Simulation summary

Pd3Si [Pnma] / r2SCAN+rVV10//rev-vdW-DF2 (remark: counts from a falsely ferromagnetic state of an element) / E<sub>f</sub> -0.61 eV/atom [experiment: formation enthalpy = -252.3 kJ/mol]
AlB2-type HfB2 [P6/mmm] / r2SCAN+rVV10//rev-vdW-DF2 (remark: not checked against measurements) / E<sub>f</sub> -1.10 eV/atom [experiment: formation enthalpy = -323.3 kJ/mol (298 K, Langmuir evaporation near 2600 K)]
silicon triboride (SiB<sub>3</sub>) [Imma] / optB88-vdW//rev-vdW-DF2 (remark: not checked against measurements) / E<sub>f</sub> -0.04 eV/atom
Hf<sub>4</sub>Al<sub>3</sub> [P6/mmm] / RPBE//rev-vdW-DF2 / E<sub>f</sub> -0.39 eV/atom
V8N [P42/mnm] / RPBE//rev-vdW-DF2 (remark: not checked against measurements) / E<sub>f</sub> -0.30 eV/atom
vanadium diphosphide (VP<sub>2</sub>) [C2/m] / r2SCAN+rVV10//rev-vdW-DF2 (remark: not checked against measurements) / E<sub>f</sub> (from solid V and black phosphorus) -0.69 eV/atom
rutile palladium dioxide / r2SCAN+rVV10//rev-vdW-DF2 (remark: not checked against measurements; counts from a falsely ferromagnetic state of an element; has imaginary modes; open d shells are described poorly without a U) / E<sub>f</sub> -0.45 eV/atom
Hf<sub>2</sub>Al [I4/mcm] / r2SCAN+rVV10//rev-vdW-DF2 / E<sub>f</sub> -0.31 eV/atom
wurtzite copper hydride / r2SCAN+rVV10//rev-vdW-DF2 (remark: not checked against measurements) / E<sub>f</sub> 0.11 eV/atom [experiment: formation enthalpy = 5.1 kcal/mol (298 K)]
delta-Ni<sub>2</sub>Al<sub>3</sub> / RPBE//rev-vdW-DF2 / E<sub>f</sub> -0.60 eV/atom [experiment: formation enthalpy = -282.42 kJ/mol (298 K)]
cubic titanium trifluoride / rev-vdW-DF2 (remark: not checked against measurements; open d shells are described poorly without a U) / E<sub>f</sub> -3.43 eV/atom [experiment: TiF3 (R-3c): formation enthalpy = -343.1 kcal/mol (298 K)]
Pd2Zn [Pnma] / RPBE//rev-vdW-DF2 (remark: not checked against measurements; counts from a falsely ferromagnetic state of an element) / E<sub>f</sub> -0.45 eV/atom
β1-trinickel silicide / rev-vdW-DF2 / E<sub>f</sub> -0.45 eV/atom [experiment: formation enthalpy = -149 kJ/mol (298 K)]
IrAl<sub>3</sub> [P6<sub>3</sub>/mmc] / rev-vdW-DF2 / E<sub>f</sub> -0.65 eV/atom
Hf<sub>3</sub>P [P4<sub>2</sub>/n] / optB88-vdW//rev-vdW-DF2 (remark: not checked against measurements) / E<sub>f</sub> (from solid Hf and black phosphorus) -0.78 eV/atom
titanium diboride (TiB<sub>2</sub>) [P6/mmm] / PBEsol on r2SCAN geometries / E<sub>f</sub> -1.13 eV/atom [experiment: formation enthalpy = -323.84 kJ/mol, or -1.1188 eV/atom (AlB2 type, 298 K)]
dititanium nitride (Ti<sub>2</sub>N) [P4<sub>2</sub>/mnm] / RPBE on rescaled r2SCAN geometries / E<sub>f</sub> -1.18 eV/atom [experiment: formation enthalpy = -397.4 kJ/mol (handbook value quoted as experimental)]
nickel bromide (NiBr<sub>2</sub>) [R-3m] / rev-vdW-DF2 (remark: not checked against measurements; open d shells are described poorly without a U) / E<sub>f</sub> (from solid Ni and Br₂ gas) -0.59 eV/atom
monoclinic hafnium tetrafluoride / r2SCAN+rVV10//rev-vdW-DF2 (remark: not checked against measurements; has imaginary modes) / E<sub>f</sub> -4.12 eV/atom [experiment: formation enthalpy = -461.4 kcal/mol (monoclinic, 298 K)]
rock-salt titanium carbide [Fm-3m] / rev-vdW-DF2 (remark: not checked against measurements) / E<sub>f</sub> -0.93 eV/atom [experiment: formation enthalpy = -43.9 kcal/mol, or -0.952 eV/atom (cubic face-centered)]
dicobalt boride (Co<sub>2</sub>B) [I4/mcm] / RPBE//rev-vdW-DF2 (remark: not checked against measurements) / E<sub>f</sub> -0.22 eV/atom
α-molybdenum disilicide / r2SCAN+rVV10//rev-vdW-DF2 in VASP / E<sub>f</sub> -0.49 eV/atom [experiment: formation enthalpy = -132 kJ/mol (298 K, Knudsen effusion)]
copper dialuminide (CuAl<sub>2</sub>) [I4/mcm] / r2SCAN+rVV10 on rescaled r2SCAN geometries / E<sub>f</sub> -0.15 eV/atom [experiment: formation enthalpy = -40.2 kJ/mol (θ)]
Cu2Al3 [P-3m1] / r2SCAN+rVV10//rev-vdW-DF2 / E<sub>f</sub> -0.19 eV/atom